Task: estimate the HSEsol result for AgHg2GaTe4 (I-42m) (-1.2% biaxial strain in the (001) plane).
Answer: theoretical smallest direct gap 0.587 eV, energy relative to the unstrained cell 1.452 meV/atom and mean in-plane stress, positive in tension -0.613 GPa

Task: estimate the GFN1-xTB (tight binding) result for anti-CdI2-type Ti2O (-2% uniaxial strain along [1-100]).
Answer: density of states within about 0.2 eV of the Fermi level 2.290 states/eV per atom, mean Fermi velocity 0.786 10⁵ m/s, energy relative to the unstrained cell 2.835 meV/atom and uniaxial stress, positive in tension -3.775 GPa

Q: What does PET-OMat-S (machine-learned potential) give for Cu2HfS3 (P21/m) (remark: without LO-TO splitting)?
A: The highest zone-center phonon is 385 cm-1.

Q: What does LDA give for RuCuGa2 (Fm-3m)?
A: The bulk modulus is 189 GPa.

Task: estimate the r²SCAN result for Mn2As (manganese arsenide) (P4/nmm, #129) (+1% uniaxial strain along [100]).
Answer: lowest optical phonon at the zone centre (negative if imaginary) 92.78 cm⁻¹

Task: estimate the GGA-PBEsol result for HfMoGe (hafnium molybdenum germanide) (Pnma, #62) (+1% uniaxial strain along [010]) (remark: without LO-TO splitting).
Answer: highest zone-center phonon 310 cm-1

Q: What does WC give for TaPd (P4/mmm)?
A: The bulk modulus is 236 GPa.

Q: What does LDA give for moncheite (PtTe2) (+0.5% uniaxial strain along [11-20])?
A: The lowest optical phonon at the zone centre (negative if imaginary) is 101.7 cm⁻¹.

Q: What does HSE06+D3(BJ) give for HfZrS3Te (P3m1, #156) (remark: without LO-TO splitting)?
A: The highest zone-center phonon is 352 cm-1.

Task: estimate the GGA-PBEsol result for CoNi5Al2 intermetallic (I4/mmm, #139).
Answer: energy of mixing from Ni3Al and Co3Al in the Pm-3m structure 14.54 meV/atom, Poisson's ratio (Hill average) 0.304, longitudinal speed of sound in a polycrystal 6.488 km/s, transverse speed of sound in a polycrystal 3.441 km/s and elastic Debye temperature 516.1 K

Task: estimate the r²SCAN result for SrP (strontium phosphide) (Immm, #71).
Answer: volume 30.2 Å³/atom
In the lab, SrP (P-62m) shows a volume of 28.14 Å³/atom (diffraction).

Q: What does r²SCAN give for BaIrCoB2 (barium iridium cobalt boride) (I-4m2, #119)?
A: The theoretical band gap is 0.00 eV.

Task: estimate the HLE16 result for KSrRhH6 (potassium strontium rhodium hydride) (F-43m, #216) (+1% biaxial strain in the (110) plane).
Answer: mean electronic relative permittivity 3.177 and long-wavelength refractive index (mean over directions) 1.782

Q: What does r²SCANh give for KRbIn2As2O (Cm, #8) (+1.5% shear strain between [010] and [100])?
A: The theoretical band gap is 1.70 eV.

Task: estimate the r²SCAN result for MoN2 (molybdenum nitride) (P-6m2, #187).
Answer: theoretical smallest direct gap 1.307 eV

Q: What does PBEsol+D3(BJ) give for Mg4ZnS2SeTe2 (Cm, #8)?
A: The formation energy is -0.98 eV/atom.

Task: estimate the MACE-MPA-0 (machine-learned potential) result for EuAs2O4I (P4/mmm).
Answer: formation energy -1.51 eV/atom

Task: estimate the AM05 result for Ta2WCN2 (Pm, #6).
Answer: volume 11.1 Å³/atom

Task: estimate the HSEsol result for W4MoC5 (tungsten molybdenum carbide) (Amm2, #38).
Answer: theoretical band gap 0.00 eV

Task: estimate the r²SCAN result for ZnSiN2 (R3m, #160).
Answer: electron effective mass 0.25 m_e

Q: What does r²SCAN give for AlTaO4 (aluminum tantalum oxide) (P2/c, #13)?
A: The elastic Debye temperature is 598.9 K.

Q: What does PBE0 give for ScAgSSe (Cm, #8) (-3% biaxial strain in the (010) plane, other dimensions held)?
A: The theoretical band gap is 2.09 eV.

Q: What does LDA give for LiLuC (lithium lutetium carbide) (F-43m, #216)?
A: The hole mass (harmonic mean over directions) is 0.782 m_e.

Q: What does MACE-MPA-0 (machine-learned potential) give for BeAg2SnTe4 (beryllium silver tin telluride) (I-4, #82)?
A: The shear modulus (Hill average) is 14.02 GPa, the Young's modulus (Hill average) is 37.70 GPa, the elastic constant C11 is 51.39 GPa, the elastic constant C12 is 34.78 GPa, the elastic constant C13 is 34.95 GPa and the elastic constant C33 is 50.92 GPa.